Computed values

Q: What does r2SCAN+rVV10 give for Na3Bi [Fm-3m]?
A: The cell volume per atom is 27.1 Å3/atom.

Q: What does DFT (r2SCAN) give for the Zr-Pt-Be compound ZrPtBe [Pnma]?
A: The total magnetic moment per atom is 0.00 μB per atom.

Q: What does DFT-PBE give for corundum-type In₂O₃ [R3̄c]?
A: The formation enthalpy is -1.53 eV per atom.
Experiment gives it a formation enthalpy of -925.92 kJ/mol (α, 298 K).

Task: estimate the DFT (r2SCAN) result for Y₂O₂Te [I4/mmm].
Answer: total magnetic moment per atom 0.00 μB per atom

Task: estimate the a learned potential, on a structure that the potential relaxed and DFT didn't result for LiGdO2 [Pnma].
Answer: volume of the MLFF-optimized structure without DFT optimization 11.38 Å3/atom, formation energy from a machine-learning potential on its own relaxed structure without DFT relaxation -3.162 eV per atom and MLIP energy above competing phases (MLIP-relaxed structure, no DFT relaxation) 3 meV/atom

Task: estimate the DFT-PBE result for AlSrGeH [P3m1].
Answer: formation enthalpy -0.51 eV per atom

Task: estimate the hybrid DFT (HSE06) result for Sr2MgMoO6 [I4/m].
Answer: theoretical E_g 3.54 eV
In the lab, it shows a band gap of 2.7 eV (powder, diffuse reflectance).

Task: estimate the DFT (r2SCAN) result for the sodium lutetium mercury fluoride NaLuHg₂F₆ [Cmcm].
Answer: cell volume per atom 15.7 Å3/atom